Computed values

Within PBE, Al2S3 (R-3) is found to have a calculated smallest direct gap of 2.448 eV. When Al2S3 (P61) is measured, the band gap is 4.1 eV.

MnNiP2S6 (C2) ((001)-plane biaxial strain: -3.6%) was studied in rev-vdW-DF2, where its volume equals 17.9 Å³/atom.

Within PET-OMAD-S (machine-learned potential), MgZnO2 (C2/m) is found to have a volume of 9.5 Å³/atom.

antifluorite Li2Se (Fm-3m) was studied in vdW-DF-C09, where its electron effective mass equals 0.38 m_e.

SrPbBr4 (P4/nmm) (at a pressure of 4 GPa) was studied in PET-MAD-S 1.6+D3(BJ) (machine-learned potential), where its volume equals 27.9 Å³/atom.

Sc2Ge2Se5 (P-3m1) was studied in LDA, where its elastic constant C13 equals 21.58 GPa, its elastic constant C33 equals 62.71 GPa and its elastic constant C44 equals 15.64 GPa.

Na2TiWO6 (R3) (-0.5% strain applied along the [11-20] axis) was studied in SevenNet-l3i5 (machine-learned potential), where its volume equals 11.6 Å³/atom.

A sheet of GeCrTe3 was studied in PBE, where its largest spin moment on one atom equals 2.854 μB.

CsRbSn2Cl6 (P4/mmm) was studied in PBEsol, where its volume equals 33.2 Å³/atom.

Within PET-OMat-S (machine-learned potential), KNaLi2Se2 (P4mm) ((001)-plane biaxial strain: +1%) is found to have a volume of 23.1 Å³/atom.

Within SevenNet-l3i5 (machine-learned potential), Al3Ta3N8 (P-6) is found to have a shear modulus (Hill average) of 34.35 GPa, a Young's modulus (Hill average) of 94.68 GPa, an elastic constant C11 of 159.6 GPa, an elastic constant C12 of 112.0 GPa, an elastic constant C13 of 98.20 GPa and an elastic constant C33 of 244.5 GPa.

Within r2SCAN, NiAuAl (I-4m2) is found to have a density of states within about 0.2 eV of the Fermi level of 0.546 states/eV per atom and a mean Fermi velocity of 6.628 10⁵ m/s.

rutile RuO2 was studied in PET-MAD-S 1.6 (machine-learned potential), where its volume equals 10.4 Å³/atom. In the lab, it shows a volume of 10.45 Å³/atom (diffraction).

Within LDA, HfSnO4 (Cmmm) ((001)-plane biaxial strain: -0.75%) is found to have a volume of 12.1 Å³/atom.

antifluorite Mg2Sn (Fm-3m) was studied in LDA, where its volume equals 25.1 Å³/atom. In experiments on Mg2Sn (Fm-3m), the volume is 25.80 Å³/atom (diffraction).

Ga3PAs2 (P3m1) was studied in PBE, where its electron effective mass equals 0.04 m_e.

Within PBEsol, ScZnInO4 (R3m) is found to have a bulk modulus of 156 GPa.

Within WC, NaCuH2Te2 (Pccm) is found to have a formation energy of -0.03 eV/atom.

Within PBE, monoclinic HfO2 (P21/c) (+0.75% biaxial strain in the (001) plane) is found to have a volume of 11.8 Å³/atom. As measured, unstrained HfO2 (P21/c) has a volume of 11.53 Å³/atom (diffraction).

Cu2O (Pn-3m) (strained +2.25% in shear between [001] and [110]) was studied in PBE (remark: without LO-TO splitting), where its highest zone-center phonon equals 612 cm-1. Experiment gives unstrained Cu2O (Pn-3m) a highest zone-centre phonon of 79 meV (Γ4- (Γ15-) mode).

Within MACE-MPA-0 (machine-learned potential), Co3Se4 (C2/m) is found to have a formation energy of -0.28 eV/atom. When Co0.75Se (alloy, γ) is measured, the formation enthalpy is -71.4 kJ/mol (873 K result recalculated to 298 K with estimated heat capacity, isopiestic vapour pressure).

TaVN2 (P3m1) (-3% strain applied along the [0001] axis) was studied in PBEsol, where its density of states within about 0.4 eV of the Fermi level equals 0.527 states/eV per atom and its uniaxial stress, positive in tension equals -21.91 GPa.

Within PBEsol, BaSrRu2O6 (P4/mmm) (at 3 GPa) is found to have a calculated band gap of 0.00 eV.

Ti3Nb3Al2C4 (P3m1) ((0001)-plane biaxial strain: +1.5%) was studied in PBEsol, where its lattice constant a equals 3.122 Å, its lattice constant c equals 18.45 Å, its density equals 5.590 g/cm³, its mean distance to the nearest neighbour equals 2.261 Å, its shortest distance from Nb to its first shell of neighbours equals 2.143 Å and its longest distance from Nb to its first shell of neighbours equals 2.150 Å.

Ce2ZrO6 (P-3m1) was studied in CHGNet 0.3.0 (machine-learned potential), where its energy relative to the Immm structure equals 1.90 meV/atom.

TiVO4 (Cmmm) (+0.5% strain applied along the [001] axis) was studied in PW91, where its density of states within about 0.2 eV of the Fermi level equals 0.491 states/eV per atom, its spin polarisation near the Fermi level equals 97.01 % and its largest spin moment on one atom equals 0.913 μB.

Co2Ni3Si10 (Immm) (ε = +2.4% along [010], all other strain components zero) was studied in MACE-MPA-0 (machine-learned potential), where its energy relative to the unstrained cell equals 5.272 meV/atom and its uniaxial stress, positive in tension equals 5.165 GPa.

Within GFN1-xTB (tight binding), Ga3AlN4 (Pm) is found to have a volume of 12.8 Å³/atom.

A sheet of ZrSnSe4 (strained +1.5% along both in-plane axes) was studied in PBE+rVV10L, where its work function equals 6.00 eV.

MgHgS2 (P-4m2) was studied in MACE-MPA-0 (machine-learned potential), where its shear modulus (Hill average) equals 17.23 GPa, its Young's modulus (Hill average) equals 46.52 GPa, its elastic constant C11 equals 83.12 GPa, its elastic constant C12 equals 26.49 GPa, its elastic constant C13 equals 45.08 GPa and its elastic constant C33 equals 64.52 GPa.

Within PBEsol, cubic CaRuO3 is found to have a density of states within about 0.2 eV of the Fermi level of 0.573 states/eV per atom, a spin polarisation near the Fermi level of 9.13 % and a largest spin moment on one atom of 1.008 μB.

Within PBE, Sn2STe (Pm) is found to have a density of 5.440 g/cm³, a mean distance to the nearest neighbour of 2.738 Å, a lattice constant a of 4.620 Å, a lattice constant b of 4.304 Å, a lattice constant c of 6.462 Å and a β of the conventional cell of 109.4 °.